Simulation summary

crystal; symmetry; system; observed; theory; result
NbRu; P4/mmm, #123; -; -; rSCAN; "density of states within about 0.2 eV of the Fermi level 1.138 states/eV per atom; mean Fermi velocity 4.736 10⁵ m/s"
Sb16Te3; R-3m, #166; +2% biaxial strain parallel to (0001); -; PBE+D3(BJ); strain normal to the (0001) plane -2.129 %
ordered Al0.75Ga0.25N; Pm-3m, #221; external pressure of 9 GPa; Al0.75Ga0.25N (alloy, wurtzite, P63mc): band gap = 5.25 eV (film, 300 K, deep-UV photoluminescence); HSE06@PBE; calculated band gap 3.48 eV
ordered In0.5GaAl0.5O3; R3, #146; -; -; PBE0@PBE; calculated band gap 5.03 eV
BaZrTe6; Amm2, #38; -1.5% biaxial strain parallel to (001); -; PBEsol+D3(BJ); density of states within about 0.2 eV of the Fermi level 0.353 states/eV per atom
scheelite-type CaMoO4; I41/a, #88; -; volume = 12.98 Å³/atom (diffraction); DFT (r2SCAN); volume 13.0 Å³/atom
SnGe3O8; C2; -; -; DFT (PBE); volume 16.3 Å³/atom
ordered BaHf0.5Ti0.5Se3; P-3m1, #164; -; -; DFT (PBEsol); volume 26.0 Å³/atom
MoIrSi; F-43m, #216; -; -; PET-OMat-S (machine-learned potential); "longitudinal speed of sound in a polycrystal 5.439 km/s; transverse speed of sound in a polycrystal 2.485 km/s; elastic Debye temperature 326.1 K"
CoAl3; P4/mmm; -; -; PET-OMat-S (machine-learned potential); lowest optical phonon at the zone centre (negative if imaginary) 70.27 cm⁻¹
MgI2; R-3m, #166; -1.6% biaxial strain parallel to (0001); unstrained MgI2 (P-3m1): volume = 34.18 Å³/atom (150 K, diffraction); SevenNet-l3i5+D3(BJ) (machine-learned potential); volume 33.1 Å³/atom
ordered NaTa0.5Nb0.5O3; R3, #146; -; -; DFT (PBE); mean electron mass 0.73 m_e